Simulation summary

At the r2SCAN+rVV10 level, rhombohedral NiTe3 (R-3c, #167) shows a volume of 23.6 Å³/atom.

According to DFT (r2SCAN), monoclinic GaCoSr2O5 (Cc, #9) has a volume of 13.4 Å³/atom.

According to HSE06+D3, gamma-SnF2 (P41212) has a volume of 18.1 Å³/atom. In experiments on SnF2 (P212121), the volume is 18.11 Å³/atom (diffraction).

According to DFT (r2SCAN), tetragonal Rh2MgH5 (I4mm, #107) has a volume of 8.3 Å³/atom.